crystal	symmetry	system	theory	remark	result	lab value
PdCuMg2	P4/mmm	-	rMS-RPBEl	-	volume 15.9 Å³ per atom	-
Ta3W3Li4	Amm2	-	BEEF-vdW	doubtful: the cell and its end members may not have kept one structure	energy of mixing from Ta3Li2 and W3Li2 in the I4/mmm structure 39.19 meV/atom	-
NbWAu2	Pmmm	lattice parameters set to NbWIr2 values	AM05	-	density of states within about 0.2 eV of the Fermi level 0.941 states/eV per atom; mean Fermi velocity 3.828 10⁵ m/s	-
WMnCoGa	I4/mmm	-	MACE-MPA-0 (machine-learned potential)	-	elastic Debye temperature 296.1 K	-
In4GaSb3As2	R3m	-	r2SCAN	-	density of states within about 0.2 eV of the Fermi level 0.029 states/eV per atom	-
Ti2HfSb	P4/mmm	on the lattice of Ti2NbSb	PBEsol	-	resistivity at 300 K 46.5 μΩ cm	-
Ag4Cd2Si2Se7S	Pm	-	LAK	doubtful: it includes the strain energy of another functional's geometry	formation energy -0.51 eV per atom	-
InGa3Al3Sb7	R3m	-	r2SCAN	doubtful	mean lattice thermal conductivity at 300 K 16.49 W/(m K); lattice thermal conductivity across the c axis at 300 K 19.32 W/(m K); mean lattice thermal conductivity at 300 K with a single isotope of each element 16.78 W/(m K)	-
KRb3Cl4F4	Amm2	-	r²SCAN+D3(BJ)-ATM	-	theoretical band gap 3.30 eV	-
Mg2GaPN4	Pmn21	+1.6% biaxial strain in the (001) plane, other dimensions held	r2SCAN	-	energy relative to the unstrained cell 7.068 meV/atom; mean in-plane stress, positive in tension 6.208 GPa	-
HfPdPb	F-43m	-	PBEsol	-	volume 21.5 Å³ per atom	-
LaAgPt2Zn2	Cccm	on the lattice of LaAgPt2Al2	PET-OMAD-S (machine-learned potential)	without LO-TO splitting	highest zone-center phonon frequency 260 cm⁻¹	-
Co6Zn3Si2Ge	Cmmm	(001) in-plane biaxial strain of -2%	r2SCAN	-	theoretical band gap 0.00 eV	-
Al2SnSe	I-42d	(110) in-plane biaxial strain of +2%	r2SCAN	-	energy relative to the unstrained cell 7.268 meV/atom; mean in-plane stress, positive in tension 2.110 GPa	-
CaTlO6Br	P312	lattice parameters set to CaTlO6I values	GAM	doubtful	mean electronic relative permittivity 4.803; long-wavelength refractive index (mean over directions) 2.192	-
NiSn	P6_3/mmc	-	optB88-vdW	-	volume 17.5 Å³ per atom	volume = 18.18 Å³/atom (diffraction)